Calculated properties

When NbFeSr2O6(0 1 0) in P21/c (11.1 Å film) is calculated with HSE06 (remark: not the ground state), the ionization energy is 6.31 eV.
When Zn2SrP2(11-20) in P-3m1 (8.1 Å film) is calculated with HLE16, the ionization energy is 4.95 eV. In experiments on Zn2SrP2 (P-3m1), the ionisation energy is 5 eV (powder, photoelectron yield spectroscopy).
When KCsC2(0 1 0) in Pnma (14.6 Å film) is calculated with LDA, the ionization energy is 3.61 eV.
We ran v2-sregTM on Sc2SbBi(0 1 0) in Pbcm (3.6 Å film) and found that its ionization energy is 5.05 eV.
We ran LDA on the (110) surface of NaFeGe2O6 in C2/c (13.1 Å film) (remark: not the ground state) and found that its ionization energy is 6.65 eV.
When GaSn2CuO4(1 0 0) in C2/m (11.3 Å film) is calculated with r2SCAN+D3(BJ)-ATM, the ionization energy is 4.68 eV.
We ran PBEsol+D3(BJ) on the (11-20) surface of NaCd4P3 in R-3m (10.8 Å film) and found that its ionization energy is 4.45 eV.
When an isolated sheet of CdPSe2S in C2/m (2 layers) is calculated with TM, the ionization energy is 5.81 eV.
When B1 SrS(1 1 0) (8.4 Å film) is calculated with r2SCAN, the ionization energy is 4.35 eV.
We ran r2SCAN on a sheet of SnAs and found that its ionization energy is 5.58 eV.
When InZnNO(1 0 0) in Pca21 (5.9 Å film) is calculated with PBEsol, the ionization energy is 5.18 eV.
When an isolated sheet of CuPdBr6 in C2/m (2 layers) is calculated with HSE06+D3(BJ), the ionization energy is 7.17 eV.
When the (010) surface of Sr2ScNbO6 in P21/c (8.5 Å film) is calculated with PBEsol, the ionization energy is 5.96 eV.
We ran HSE06 on FeLuO3 orthoferrite(1 0 0) (5.5 Å film) and found that its ionization energy is 5.88 eV.
When the (010) surface of ZnSe in Pmmn (12.3 Å film) is calculated with PBEsol, the ionization energy is 5.59 eV. Experiment gives ZnSe (F-43m) an ionisation energy of 6.7 eV (sum of band gap and electron affinity).
When InBi3S6(0 1 0) in P21/m (6.0 Å film) is calculated with HSEsol, the ionization energy is 6.22 eV.
When Cs3H2F(1 0 0) in I4/mmm (8.7 Å film) is calculated with LDA, the ionization energy is 2.55 eV.
We ran PBEsol on the (11-20) surface of CsMnInCl6 in P312 (13.1 Å film) and found that its ionization energy is 5.85 eV.
We ran HSE06 on SnPbSSe(10-10) in R-3m (4.8 Å film) (remark: doubtful: a label or description may not fit the structure that was computed) and found that its ionization energy is 5.16 eV.
We ran vdW-DF-C09 on the (100) surface of Mg3ZnO4 in Imm2 (5.2 Å film) and found that its ionization energy is 5.14 eV.
When BaRbBr3(1 0 0) in Pmmn (9.8 Å film) is calculated with vdW-DF3-opt2, the ionization energy is 6.17 eV.
When an isolated sheet of Pb2BaC2O6F2 in R-3m (2 layers) is calculated with rVV10, the ionization energy is 5.30 eV.
We ran MS-PBEl on HgCaBr2(11-20) in R-3m (18.7 Å film) (remark: doubtful: the cells may differ in a second way, such as a distortion that only some of them made, so their differences needn't come from the stated change) and found that its ionization energy is 4.17 eV.
When AgYSrSTe2(0 1 0) in Cmcm (14.3 Å film) is calculated with r2SCAN+D3(BJ), the ionization energy is 3.64 eV.